Computed values

Calculations on rutile tantalum dioxide with r2SCAN meta-GGA (remark: doubtful) yield an atomic volume of 11.7 Å^3/atom. Experiment gives TaO2 (I41/a) a volume of 11.31 Å³/atom (diffraction).

Calculations on Ge₅C in P6̄2m, #189 (biaxial ε_∥ = +1%, (0001) plane) with GFN1-xTB (tight binding) yield an atomic volume of 20.0 Å^3/atom.

Calculations on PbZnS₂ in P3m1, #156 with GGA-PBEsol yield an atomic volume of 25.4 Å^3/atom.

Calculations on CrCoNi₂B₄ in Pm, #6 with MACE-MPA-0 (machine-learned potential) yield an atomic volume of 8.0 Å^3/atom.

Calculations on Zn2SSe in R3m with GGA-PBEsol yield an atomic volume of 20.7 Å^3/atom.

With PET-OMat-S (machine-learned potential), we obtain for B11 TiCu an atomic volume of 14.3 Å^3/atom. Experiment gives TiCu (P4/nmm) a volume of 14.22 Å³/atom (diffraction).

With rev-vdW-DF2, we obtain for PtPdSe₄ in P2₁/c, #14 (biaxial ε_∥ = +1%, (001) plane) an atomic volume of 22.1 Å^3/atom.

With GGA-PBEsol, we obtain for MnZnS2 in Cm (-0.75% biaxial strain in the (001) plane) an atomic volume of 19.4 Å^3/atom.

With rev-vdW-DF2, we obtain for niobium(V) oxychloride (NbOCl₃) in P4₂/mnm, #136 (biaxial ε_∥ = -1.2%, (001) plane) an atomic volume of 22.1 Å^3/atom. As measured, unstrained NbOCl3 (P42/mnm) has a volume of 23.40 Å³/atom (diffraction).

Calculations on NiAgCu₂ in P2₁/m, #11 (biaxial ε_∥ = -1%, (010) plane) with PET-MAD-S 1.6 (machine-learned potential) yield an atomic volume of 12.6 Å^3/atom.

With r2SCAN meta-GGA, we obtain for Li₃Al₂ in R3̄m, #166 an atomic volume of 16.1 Å^3/atom.

With GGA-PBEsol, we obtain for NiCu₃ in Cmmm, #65 an atomic volume of 11.2 Å^3/atom.

With PET-OMat-S+D3(BJ) (machine-learned potential), we obtain for cubic double perovskite Ba₂BiSbO₆ (biaxial ε_∥ = +1.2%, (001) plane) an atomic volume of 16.3 Å^3/atom. Experimentally, unstrained Ba2BiSbO6 (Fm-3m) has a volume of 15.79 Å³/atom (diffraction).

With GGA-PBE, we obtain for ordered Zr₀.₅Ti₀.₅O₂ in Pmn2₁, #31 (biaxial ε_∥ = +2%, (001) plane) an atomic volume of 19.4 Å^3/atom.

With GGA-PBEsol, we obtain for ordered Sn₀.₇₅Si₀.₂₅ in P4̄m2, #115 an atomic volume of 30.7 Å^3/atom.

With SevenNet-0+D3(BJ) (machine-learned potential), we obtain for RbGa3 in I-4m2 an atomic volume of 24.8 Å^3/atom.

With MACE-MPA-0 (machine-learned potential), we obtain for ScYAl2O6 in P-3m1 an atomic volume of 11.3 Å^3/atom.

Calculations on BaSrZr₂O₆ in Pmm2, #25 with GGA-PBEsol yield an atomic volume of 14.4 Å^3/atom.

With GGA-PBE, we obtain for CrRh₃ in Pm3̄m, #221 an atomic volume of 13.7 Å^3/atom.

With DFT-LDA, we obtain for willemite-II silicon nitride (biaxial ε_∥ = +2%, (001) plane) an atomic volume of 9.6 Å^3/atom. In the lab, unstrained Si3N4 (P63/m) shows a volume of 10.42 Å³/atom (diffraction).

With SevenNet-0 (machine-learned potential), we obtain for Sr₂Zr₂O₃S₃ in Pmmm, #47 an atomic volume of 19.9 Å^3/atom.

Calculations on lead dibromide (PbBr₂) in P4₂/mnm, #136 with LAK yield an atomic volume of 40.2 Å^3/atom. Experimentally, PbBr2 (Pnma) has a volume of 30.32 Å³/atom (diffraction).

Calculations on WCu in R3̄m, #166 (biaxial ε_∥ = -1.5%, (0001) plane) with SevenNet-0 (machine-learned potential) yield an atomic volume of 14.4 Å^3/atom.

With GGA-PBE, we obtain for NbNO in I4₁md, #109 (uniaxial strain ε = +1% along [110]) an atomic volume of 13.4 Å^3/atom. Measurements on unstrained NbNO (P21/c) find a volume of 10.65 Å³/atom (diffraction).